r2SCAN meta-GGA predicts that Ni2HfGa (Fm-3m) has an a-axis lattice constant of 6.024 Å. Measurements on it find a = 6.045 Å (diffraction).
BEEF-vdW gives alpha-SnO an a-axis lattice constant of 3.892 Å and a cell length c of 5.260 Å. Experimentally, SnO (P4/nmm) has a = 3.802, c = 4.836 Å (tetragonal).
DFT (PBE) gives Mn2SiO4 olivine an a-axis lattice constant of 10.642 Å, a lattice parameter b of 6.293 Å and a cell length c of 4.931 Å. When it is measured, a = 10.599, b = 6.253, c = 4.901 Å (neutron powder diffraction, on the paper's own axes).
PBE+D3 predicts that B6 Sr1 (Pm-3m) has an a-axis lattice constant of 4.166 Å. Measurements on B6 Sr1 (Pm-3m) find a = 4.19 Å (cubic hexaboride).
PBE0 gives cubic spinel CdCr2O4 an a-axis lattice constant of 8.597 Å. In experiments on it, a = 8.567 Å (spinel).
DFT-LDA predicts that cotunnite (PbCl2) has an a-axis lattice constant of 7.403 Å, a lattice parameter b of 4.412 Å and a cell length c of 8.898 Å. Experiment gives it a = 7.605 Å (compiled crystal data, on the paper's own axes).
DFT-LDA predicts that B2 Cs1 Nb1 O6 (Pmn2_1) has an a-axis lattice constant of 7.502 Å, a lattice parameter b of 3.906 Å and a cell length c of 9.605 Å. Measurements on it find a = 7.527, b = 3.988, c = 9.717 Å (diffraction, on the paper's own axes).
r2SCAN meta-GGA predicts that Cs2HgSn3S8 (P212121) has an a-axis lattice constant of 7.782 Å, a lattice parameter b of 12.748 Å and a cell length c of 18.138 Å. As measured, Cs2HgSn3S8 (P212121) has a = 7.667, b = 12.341, c = 17.901 Å (293 K, diffraction, on the paper's own axes).